Measurements on NbSi2 (P6222) find a bulk modulus of 191.5 GPa (single crystal, resonant ultrasound spectroscopy). Within DFT (r2SCAN), NbSi2 (Cmcm) is found to have a bulk modulus B0 of 162 GPa.

Within r2SCAN+rVV10, CaLu2ZrS6 (C2/m, monoclinic) is found to have a bulk modulus B0 of 48 GPa.